iron cobalt zinc silicide (FeCo4ZnSi2) (space group P4/mmm, No. 123) by r2SCAN meta-GGA -> formation energy -0.33 eV per atom
AlB12C6N10 (space group Pmm2, No. 25) by r2SCAN meta-GGA -> formation energy -0.88 eV per atom
Ni9O14 (space group P-1) by r2SCAN+U -> formation energy -0.91 eV per atom
zirconium nitride (Zr5N6) (space group P-3m1, No. 164) by r2SCAN meta-GGA -> formation energy -1.79 eV per atom
MgNiSb2O7 (space group P-1, No. 2) by r2SCAN+U -> formation energy -1.84 eV per atom
GaCH3Te (space group P312, No. 149) by r2SCAN+rVV10 -> formation energy -0.28 eV per atom
Pr7O8Te2 (space group I4mm, No. 107) by r2SCAN+rVV10 -> formation energy -3.17 eV per atom
actinium silicide (Ac5Si3) (space group I4/mcm, No. 140) by r2SCAN meta-GGA -> formation energy -0.51 eV per atom
erbium cadmium sulfide (Er2CdS4) (space group Fd-3m, No. 227) by r2SCAN meta-GGA -> formation energy -1.97 eV per atom
Sr5Bi2Te2 (space group R3) by r2SCAN+rVV10 -> formation energy -1.46 eV per atom
FeSi-type PdGa by r2SCAN meta-GGA -> formation energy -0.66 eV per atom [observed: formation enthalpy = -143 kJ/mol, or -0.742 eV per atom (give or take 0.024, by high-temperature direct synthesis calorimetry)]
LuY4Co4Al3 (space group Cmcm) by r2SCAN meta-GGA -> formation energy -0.29 eV per atom
indium oxide fluoride (space group P63mc, No. 186) by r2SCAN+rVV10 -> formation energy -2.24 eV per atom
Cd2AlSbCl4 (space group I41/a, No. 88) by r2SCAN+rVV10 -> formation energy -1.18 eV per atom
Lu-Pd-Cu compound Lu5Pd2Cu (space group I4/mcm, No. 140) by r2SCAN meta-GGA -> formation energy -0.51 eV per atom
AlV4SiO8 (space group F-43m, No. 216) by r2SCAN meta-GGA -> formation energy -2.73 eV per atom